We ran r2SCAN meta-GGA on VSnS4 [P3m1] (-0.75% biaxial strain in the (0001) plane) and found that its highest spin moment of any atom is 1.271 μ_B.

We ran revTPSS on orthorhombic ordered Cd0.4Hg0.6Se0.4Te0.6 [#44] and found that its computed Eg is 0.0 eV.

We ran PET-OMAD-S (machine-learned potential) on rhombohedral GaB4N3P2 [#160] and found that its C44 is 126.9 GPa.

When trigonal ordered Ge0.625Si0.375 [#156] (biaxial ε∥ = +1.5%, (0001) plane) is calculated with Tersoff (force field) (remark: without LO-TO splitting), the highest phonon wavenumber at q = 0 (without LO–TO splitting) is 431 cm^-1.

We ran rigid-ion Morse (force field) on MgZn2O3 [P3m1] (P3m1 order with 17% unlike pairs) and found that its atomic volume is 12 A^3/atom.

When Na [C2/m] is calculated with PW91, the atomic volume is 37 A^3/atom. In the lab, Na (Im-3m) shows a volume of 37.98 Å³/atom (78 K, diffraction).

We ran PET-OMat-S (machine-learned potential) on monoclinic ordered PtPdGe0.5Si1.5 [#6] (remark: without LO-TO splitting) and found that its highest phonon wavenumber at q = 0 (without LO–TO splitting) is 375 cm^-1.

When ilmenite-type manganese metastannate [#148] (under 6 GPa pressure) is calculated with rigid-ion Morse (force field), the atomic volume is 12 A^3/atom. Experimentally, MnSnO3 (R-3) at ambient pressure has a volume of 12.02 Å³/atom (diffraction).